Calculated properties

* ZrCuSiAs [P4/nmm]: PBE (remark: doubtful: it includes the strain energy of another functional's geometry) ΔEf -0.62 eV atom⁻¹
* alpha-GeSe, ultrathin sheet, 3 monolayers: HSE06@PBE calculated band gap Eg 1.40 eV; vs experimental value: GeSe (Pnma): band gap = 1.26 eV (nanostructure, 4 layers, diffuse reflectance)
* Heusler TiRu2Al [Fm-3m], (110) surface, 4.3 Å film: PBEsol E_surf 2.62 J/m²
* MgCuAs [P4/nmm], (001) surface, 19.0 Å film: SevenNet-l3i5 (machine-learned potential) E_surf 0.48 J/m²